DFT results

r2SCAN+rVV10 run on tetragonal BiAl₂S₄ (space group No. 126) finished: modulus of rigidity = 23 GPa, E-modulus = 55 GPa
r2SCAN, from the Fermi surface run on cubic Ti₃ZnN (space group No. 221) finished: mean plasma energy ħω_p = 3.12 eV
r²SCAN run on orthorhombic NaBaBr₃ (space group No. 62) finished: cell volume per atom = 30.8 Å³/atom
r²SCAN run on orthorhombic Zn₃MoN₄(1 2 0) slab (space group No. 31) finished: surface energy σ = 1.06 J/m2
r²SCAN run on tetragonal CuAlSi₂As₄ (space group No. 82) finished: D_calc = 4.40 g/cm³, energy relative to competing phases = -5 meV atom⁻¹, cohesive energy = 3.78 eV per atom
HSE run on orthorhombic lithium digermanate (space group No. 44) finished: computed direct gap E_g^dir = 4.60 eV
r2SCAN+rVV10 run on monoclinic PbAs₂Te₄(0 0 1) slab (space group No. 12) finished: E_vac − E_VBM = 4.98 eV
r2SCAN+rVV10 run on triclinic ordered Na₀.₅Li₀.₅VMoO₆ (space group No. 2) finished: cell volume per atom = 11.9 Å³/atom
r2SCAN+U run on BaCo(SO4)2 (space group C2/m) finished: computed direct gap E_g^dir = 3.81 eV
r2SCAN+U run on Ni3V2O8 (space group Cmce) finished: B_0 = 142 GPa; vs experiment: bulk modulus = 139 GPa (orthorhombic kagome staircase, 300 K, high-pressure synchrotron powder XRD)
phonons alone in PBEsol, with the spins held in order, at 300 K run on orthorhombic Mn₃CoB₄ (space group No. 38) finished: electronic mean free path ℓ (300 K, phonon scattering only) = 3.4 nm, phonon contribution to the electrical resistivity at 300 K = 44.39 micro-ohm cm
r²SCAN run on CdPo (space group F-43m) finished: ΔH_f = -0.37 eV per atom